1. Fe8Co5Ni3 (space group P2/m), -1.6% biaxial strain in the (001) plane: PBE lattice parameter along the a axis 6.030 Å, unit-cell parameter b 3.020 Å, lattice parameter c 10.03 Å, crystal density 8.390 g/cm3, average distance from each atom to its closest neighbor 2.440 Å, shortest Co–X distance (X in the first shell) 2.424 Å
2. Fe6MoO12 (space group P1): PBE+U lattice parameter along the a axis 5.948 Å, unit-cell parameter b 5.950 Å, lattice parameter c 5.956 Å
3. Bi2MoO6 (space group #64): PBEsol lattice parameter along the a axis 5.352 Å, unit-cell parameter b 16.51 Å, lattice parameter c 5.391 Å, crystal density 8.505 g/cm3, average distance from each atom to its closest neighbor 2.050 Å; vs experimental value: Bi2MoO6 (γ, koechlinite, Pca21): density = 8.26 g/cm³ (pycnometry)
4. MgCdZn2S4 (space group #156), biaxially strained by -1.5% in the (0001) plane: r2SCAN lattice parameter along the a axis 3.877 Å, lattice parameter c 13.10 Å, crystal density 3.852 g/cm3, average distance from each atom to its closest neighbor 2.364 Å, shortest Mg–X distance (X in the first shell) 2.405 Å, longest Mg bond length in the first coordination shell 2.449 Å
5. CuGaSSe (space group #156), uniaxially strained by +1.5% along [0001]: PBEsol lattice parameter along the a axis 3.834 Å, lattice parameter c 6.397 Å, crystal density 4.981 g/cm3, average distance from each atom to its closest neighbor 2.306 Å, shortest Se–X distance (X in the first shell) 2.350 Å, longest Se bond length in the first coordination shell 2.351 Å
6. Cs2SnBrClI4 (space group #107): r2SCAN lattice parameter along the a axis 8.229 Å, lattice parameter c 11.36 Å, crystal density 4.351 g/cm3, average distance from each atom to its closest neighbor 3.024 Å, shortest Br–X distance (X in the first shell) 2.657 Å, longest Br bond length in the first coordination shell 2.657 Å
7. orthorhombic InS (space group Pnnm): PBEsol lattice parameter along the a axis 4.376 Å, unit-cell parameter b 10.68 Å, lattice parameter c 3.950 Å, crystal density 5.283 g/cm3, average distance from each atom to its closest neighbor 2.517 Å; vs experimental value: a = 4.451, b = 10.65, c = 3.946 Å (orthorhombic, single crystal, 275 K, single-crystal X-ray diffraction, on the paper's own axes), density = 5.18 g/cm³
8. MgIn2HfO6 (space group #164): r2SCAN lattice parameter along the a axis 3.481 Å, lattice parameter c 12.07 Å, crystal density 6.926 g/cm3, average distance from each atom to its closest neighbor 2.089 Å, shortest Mg–X distance (X in the first shell) 2.241 Å, longest Mg bond length in the first coordination shell 2.241 Å
9. TaWMo2Si8 (space group #119), biaxially strained by +3% in the (001) plane: PBE lattice parameter along the a axis 4.714 Å, lattice parameter c 15.76 Å, crystal density 7.412 g/cm3, average distance from each atom to its closest neighbor 2.613 Å, shortest Mo–X distance (X in the first shell) 2.625 Å, longest Mo bond length in the first coordination shell 2.698 Å
10. InSbTe3 (space group #8), pressurized to 2 GPa: PBEsol lattice parameter along the a axis 13.05 Å, unit-cell parameter b 4.175 Å, lattice parameter c 6.352 Å, crystal density 6.278 g/cm3, average distance from each atom to its closest neighbor 2.790 Å, shortest In–X distance (X in the first shell) 2.780 Å
11. cubic LaAlO3 (space group #221): PBE lattice parameter along the a axis 3.811 Å, crystal density 6.418 g/cm3, average distance from each atom to its closest neighbor 2.063 Å, shortest La–X distance (X in the first shell) 2.695 Å, longest La bond length in the first coordination shell 2.695 Å; vs experimental value: a = 3.79 Å (perovskite, cubic perovskite cell); LaAlO3 (pseudocubic perovskite, R-3c): density = 6.51 g/cm³ (single crystal, 298 K)
12. B20 CoSi (space group #198), biaxially strained by +0.5% in the (111) plane: PBE lattice parameter along the a axis 4.439 Å, crystal density 6.610 g/cm3, average distance from each atom to its closest neighbor 2.320 Å, shortest Si–X distance (X in the first shell) 2.309 Å, longest Si bond length in the first coordination shell 2.757 Å, lattice strain perpendicular to the (111) planes -0.356 %; vs experimental value: unstrained CoSi (B20 cubic, P213): a = 4.445 Å (300 K, powder XRD); unstrained CoSi (cubic, P213): density = 6.65 g/cm³
13. ScAlN2 (space group #123), biaxially strained by -2% in the (110) plane: PBE lattice parameter along the a axis 3.054 Å, lattice parameter c 4.265 Å, crystal density 4.176 g/cm3, average distance from each atom to its closest neighbor 2.122 Å, shortest N–X distance (X in the first shell) 2.122 Å, longest N bond length in the first coordination shell 2.196 Å
14. Ge2Sn2S3Se (space group #6), pressurized to 6 GPa: PBEsol lattice parameter along the a axis 6.633 Å, unit-cell parameter b 3.835 Å, lattice parameter c 6.744 Å, crystal density 5.719 g/cm3, average distance from each atom to its closest neighbor 2.646 Å, shortest S–X distance (X in the first shell) 2.554 Å
15. Sc3In2N5 (space group #139): PBEsol lattice parameter along the a axis 3.207 Å, lattice parameter c 22.76 Å, crystal density 6.165 g/cm3, average distance from each atom to its closest neighbor 2.228 Å
16. TmFe9Cu2 (space group #166): PBE lattice parameter along the a axis 4.819 Å, lattice parameter c 23.29 Å